First-principles data

## Cd2HgS3 in P3m1, gallium replacing mercury, 1 in 4
DFT-PBE results
lattice constant a: 4.200 Å
c-axis lattice parameter: 10.24 Å
average distance from the dopant site to its 4 nearest neighbors: 2.376 Å
relative variation of the volume per atom: -0.753 %

## Sc2Ge2S5 in P-3m1
rev-vdW-DF2 results
hole eff. mass (directional harmonic avg.): 0.553 m0

## LuIn3 in Pm-3m, (111) facet, 7.7 Å film
DFT (LDA) results
remark: doubtful
density of states within about 0.2 eV of the Fermi energy: 0.560 states/eV per atom

## SbPO4 in P21/m, sheet, 1 layer
r²SCAN+rVV10 results
ionisation energy: 7.0 eV

## Hf2TiVO8 in Pm
DFT-PBE results
largest atomic spin magnetic moment: 0.945 μB

## wittichenite (Cu3BiS3)
DFT-PBE results
formation enthalpy: -0.2 eV atom⁻¹
experiment: formation enthalpy -209.9 kJ/mol (powder, 298 K, EMF with solid electrolyte)

## Ca4Si5Ge3 in R3m
PET-OMat-S (machine-learned potential) results
Hill-averaged shear modulus GH: 41.64 GPa
Hill-averaged Young's modulus: 99.48 GPa
maximum zone-centre phonon frequency ω_max of the modelled cell: 370.1 cm-1
mixing enthalpy with respect to R-3m CaSi2 and R-3m CaGe2: 11.36 meV per atom
VRH Poisson's ratio: 0.195
isotropic aggregate VP: 5.968 km s⁻¹

## calcium ruthenium trioxide in Pnma, (100) facet, 11.1 Å film
DFT-PBEsol results
work function Φ: 4.6 eV

## iron palladium in R-3m, (11-20) facet, 8.2 Å film
DFT-PBE results
remark: doubtful: differences from other cells or methods may come from unequal k-meshes, smearings or other settings
largest atomic spin magnetic moment: 3.024 μB

## In3Al2P5 in R3m
DFT-PBE results
lattice constant a: 4.084 Å
c-axis lattice parameter: 50.16 Å
ρ: 3.805 g/cc
average nearest-neighbor distance ⟨dNN⟩: 2.467 Å
shortest nearest-neighbor distance: 2.372 Å

## Ca2ZnN2 in I4/mmm, (110) surface, 10.0 Å film
DFT-HSE06 results
electron affinity χ: 2.3 eV

## MgZnO2 in Pmc21
revPBE+D3(BJ) results
computed Eg^dir: 2.216 eV
experiment: MgZnO2 (alloy, P63mc): band gap 4.5 eV (film)

## Sr4Bi2O in I4/mmm, (100) facet, 5.1 Å film
DFT-PBE results
surface energy per unit area: 0.5 J m⁻²

## BiAsSeTe2 in R3m, two-dimensional crystal, 2 layers
DFT (LDA) results
remark: doubtful
ionisation energy: 5.2 eV

## SnGeO4 in Cmmm
DFT-PBEsol results
volume: 11 Å³/atom

## Sr2CN2Cl2 in C2/m, (100) surface, 4.8 Å film
DFT-PBEsol results
surface energy per unit area: 0.6 J m⁻²

## Ge5Si in Imm2, neutral Si-on-Ge antisite (next to 2 Ge and 2 Si), under -0.75% of biaxial strain in the (001) plane, 54-atom cell, Ge-rich
DFT-r2SCAN results
remark: doubtful: it includes the strain energy of another functional's geometry
E_form: 0.0 eV

## Fe in Fm-3m, (111) surface, 21.6 Å film
DFT-r2SCAN results
remark: doubtful
surface energy per unit area: 3.1 J m⁻²
experiment: Fe (phase not stated): mean surface energy 1.95 J/m² (crystal-vapour)

## cadmium hafnate in R3c, (11-20) facet, 8.3 Å film
r²SCANh results
computed Eg^dir: 3.529 eV

## GeSiO4 in Pmn21, (100) facet, 7.0 Å film
DFT (LDA) results
computed Eg^dir: 0.964 eV

## Hf2Cd in I4/mmm
DFT-PBE results
density of states within about 0.2 eV of the Fermi energy: 0.696 states/eV per atom
mean Fermi speed: 3.288 10⁵ m/s

## CsK3F4 in Pm-3m
DFT-r2SCAN results
formation enthalpy: -2.9 eV atom⁻¹

## In3PbAl8 in P-3m1
DFT-PBE results
ρ: 5.040 g/cc
average nearest-neighbor distance ⟨dNN⟩: 2.910 Å
lattice constant a: 6.312 Å
c-axis lattice parameter: 7.329 Å
average distance from In to its 12 nearest neighbors: 3.156 Å
average distance from Pb to its 12 nearest neighbors: 3.194 Å

## Pb5Ge3Se8, sheet
DFT-PBE results
remark: doubtful
electron affinity χ: 3.0 eV